Computed values

triclinic MoReSn2S8 (No. 1), Sb substitutional on Sn (site 1 of 2), 1 in 6 / r2SCAN+rVV10 / lattice constant a: 3.325 angstrom / b: 6.218 angstrom / lattice parameter c: 12.38 angstrom / mean dopant–neighbour distance over the 6 closest atoms: 2.634 angstrom / per-atom volume change ΔV/V_0: -0.014 %
tetragonal VGeO4 (No. 109) / hybrid DFT (HSE06) / lattice constant a: 6.225 angstrom / lattice parameter c: 5.875 angstrom / volumetric mass density: 5.473 g/cm3 / ⟨d_NN⟩: 1.877 angstrom / min. internuclear distance: 1.873 angstrom
orthorhombic titanium dichloride (No. 42), Nb substitutional on Ti, 1 in 12 / r2SCAN+D3(BJ) / lattice constant a: 3.242 angstrom / b: 12.63 angstrom / lattice parameter c: 5.604 angstrom / mean dopant–neighbour distance over the 6 closest atoms: 2.496 angstrom / per-atom volume change ΔV/V_0: 0.106 %
D03 Fe3Ga (No. 225), Zn substitutional on Ga, 1 in 8 / DFT (r2SCAN) / lattice constant a: 5.796 angstrom / mean dopant–neighbour distance over the 8 closest atoms: 2.494 angstrom / per-atom volume change ΔV/V_0: 0.077 %
tetragonal Au4Ag4Sn (No. 139) / DFT (r2SCAN) / lattice constant a: 9.030 angstrom / lattice parameter c: 3.982 angstrom / volumetric mass density: 13.69 g/cm3 / ⟨d_NN⟩: 2.876 angstrom / min. internuclear distance: 2.863 angstrom
cubic NbRuCu4 (No. 216), Pd substitutional on Ru, 25% Pd / DFT (r2SCAN) / lattice constant a: 6.727 angstrom / mean dopant–neighbour distance over the 16 closest atoms: 2.832 angstrom / per-atom volume change ΔV/V_0: 0.566 %
SrMgGa4 (P6/mmm) / DFT (r2SCAN) / lattice constant a: 4.523 angstrom / lattice parameter c: 7.208 angstrom / volumetric mass density: 5.082 g/cm3 / ⟨d_NN⟩: 2.804 angstrom / min. internuclear distance: 2.611 angstrom
orthorhombic Ti3Nb3Si4 (No. 38), Mn substitutional on Ti (6-fold site), 1 in 9 / DFT (PBEsol) / lattice constant a: 3.437 angstrom / b: 9.404 angstrom / lattice parameter c: 9.297 angstrom / mean dopant–neighbour distance over the 6 closest atoms: 2.516 angstrom / per-atom volume change ΔV/V_0: -0.928 %
YSc3In2N6 (C2), Si substituting for N (site 1 of 3), 1 in 18 / DFT (r2SCAN) / lattice constant a: 5.778 angstrom / b: 10.06 angstrom / lattice parameter c: 5.674 angstrom / mean dopant–neighbour distance over the 6 closest atoms: 2.554 angstrom / per-atom volume change ΔV/V_0: 4.718 %
trigonal TiSnSe4 (No. 164), Sb substitutional on Ti, 1 in 6 / r2SCAN+D3(BJ) / lattice constant a: 3.735 angstrom / lattice parameter c: 24.40 angstrom / mean dopant–neighbour distance over the 6 closest atoms: 2.731 angstrom / per-atom volume change ΔV/V_0: 1.510 %
tetragonal HfIr2In (No. 139) / DFT (r2SCAN) / lattice constant a: 4.316 angstrom / lattice parameter c: 7.237 angstrom
tetragonal lanthanum niobate (No. 88), Ru substitutional on Nb, 1 in 8 / DFT (r2SCAN) / lattice constant a: 5.400 angstrom / lattice parameter c: 11.65 angstrom / mean dopant–neighbour distance over the 4 closest atoms: 1.832 angstrom / per-atom volume change ΔV/V_0: 0.014 %
monoclinic Cu4In3GaO8 (No. 10), N substitutional on O (site 3 of 4), 1 in 16 / DFT (r2SCAN) / lattice constant a: 5.582 angstrom / b: 3.225 angstrom / lattice parameter c: 11.54 angstrom / avg. dopant–NN distance: 1.787 angstrom / per-atom volume change ΔV/V_0: 0.229 %
orthorhombic Mg3S2Se (No. 71) / hybrid DFT (HSE06) / lattice constant a: 3.734 angstrom / b: 5.293 angstrom / lattice parameter c: 11.22 angstrom / volumetric mass density: 3.236 g/cm3 / ⟨d_NN⟩: 2.600 angstrom / min. internuclear distance: 2.579 angstrom
tetragonal Mn2Fe5Ni7 (No. 123), Ag substitutional on Ni (site 2 of 4), 14.3% Ag / DFT (PBEsol) / lattice constant a: 2.490 angstrom / lattice parameter c: 25.30 angstrom / mean dopant–neighbour distance over the 12 closest atoms: 2.685 angstrom / per-atom volume change ΔV/V_0: 4.917 %
monoclinic MgGaSnN3 (No. 9) / DFT (r2SCAN) / lattice constant a: 10.05 angstrom / b: 5.798 angstrom / lattice parameter c: 5.362 angstrom
omega-titanium, substitutional Al atom (14-fold site), 1 in 36 / DFT (r2SCAN) / lattice constant a: 4.559 angstrom / lattice parameter c: 2.817 angstrom / mean dopant–neighbour distance over the 14 closest atoms: 2.957 angstrom / per-atom volume change ΔV/V_0: -0.636 %
rhombohedral Ca2AsI (No. 166) / DFT (r2SCAN) / lattice constant a: 4.383 angstrom / lattice parameter c: 22.37 angstrom [lab value: a = 4.397, c = 22.29 Å (diffraction)]
orthorhombic YScN2 (No. 47) / DFT (r2SCAN) / lattice constant a: 3.317 angstrom / b: 4.733 angstrom / lattice parameter c: 10.00 angstrom
monoclinic Ge2N2O (No. 8), Ag substitutional on Ge, 1 in 12 / hybrid DFT (HSE06) / lattice constant a: 5.790 angstrom / b: 9.443 angstrom / lattice parameter c: 5.142 angstrom / mean dopant–neighbour distance over the 4 closest atoms: 2.072 angstrom / per-atom volume change ΔV/V_0: 1.036 %
orthorhombic Sc2S2Se (No. 71) / hybrid DFT (HSE06) / lattice constant a: 3.758 angstrom / b: 5.103 angstrom / lattice parameter c: 11.90 angstrom
D022 TaPd3, Re substitutional on Pd (site 2 of 2), 3.7% Re / DFT (r2SCAN) / lattice constant a: 3.921 angstrom / lattice parameter c: 7.924 angstrom / mean dopant–neighbour distance over the 12 closest atoms: 2.772 angstrom / per-atom volume change ΔV/V_0: 0.319 %
wolframite indium tantalate (No. 13), H substitutional on O (next to 1 In and 2 Ta), 6.25% H / DFT (r2SCAN) / lattice constant a: 4.879 angstrom / b: 5.799 angstrom / lattice parameter c: 5.171 angstrom / mean dopant–neighbour distance over the 3 closest atoms: 2.096 angstrom / per-atom volume change ΔV/V_0: 0.807 %
trigonal Zr2Sn3S5Se5 (No. 156), P substitutional on S (site 3 of 5), 1 in 15 / r2SCAN+D3(BJ) / lattice constant a: 3.745 angstrom / lattice parameter c: 29.86 angstrom / mean dopant–neighbour distance over the 3 closest atoms: 2.595 angstrom / per-atom volume change ΔV/V_0: -1.164 %